DFT results

HSE06 run on ordered Ga₀.₇₅Al₀.₂₅P₀.₅Sb₀.₅ [Cmm2], uniaxially strained by +3% along [001] finished: average volume per atom = 24.8 Å³ per atom
MACE-MPA-0 (machine-learned potential) run on SnRh₃ [Fmmm] finished: average volume per atom = 15.4 Å³ per atom
PET-OMat-S+D3(BJ) (machine-learned potential) run on MgZn5S2Te4 [Cm] finished: average volume per atom = 25.6 Å³ per atom
PBEsol run on Al₃NiTi₂ [R3̄m] finished: average volume per atom = 14.6 Å³ per atom
PBEsol run on ordered BaZr₀.₅Ti₀.₅S₃ [Fm3̄m] finished: average volume per atom = 23.0 Å³ per atom
mBEEF run on MgCd5S4TeSe [Cm] finished: average volume per atom = 27.4 Å³ per atom
PET-MAD-S 1.6 (machine-learned potential) run on Tl3BiSe4 [I4/mmm] finished: average volume per atom = 28.5 Å³ per atom
r²SCAN run on Y2HfTiN2O4 [C2] finished: average volume per atom = 12.3 Å³ per atom
r²SCAN run on RhPt3B4 [C222] finished: average volume per atom = 13.6 Å³ per atom
PET-OMAD-S+D3(BJ) (machine-learned potential) run on SnHgAg₂S₃Se [Cm] finished: average volume per atom = 23.8 Å³ per atom
r²SCAN run on AgLi₄Br₅ [R3m] finished: average volume per atom = 26.1 Å³ per atom
PBEsol run on Mo₂HfSiC₄ [P3m1] finished: average volume per atom = 12.6 Å³ per atom
r²SCAN run on LuNbS3O [C2] finished: average volume per atom = 20.0 Å³ per atom
TM run on Ga₂Se₃ [R3̄c] finished: average volume per atom = 21.3 Å³ per atom; vs experiment: Ga2Se3 (Cc): volume = 24.56 Å³/atom (diffraction)
r²SCAN run on Y₂NBr₃ [C2/m] finished: average volume per atom = 26.9 Å³ per atom
HSE12 run on PdNiCo₄Sc₆ [I4/mmm] finished: average volume per atom = 16.9 Å³ per atom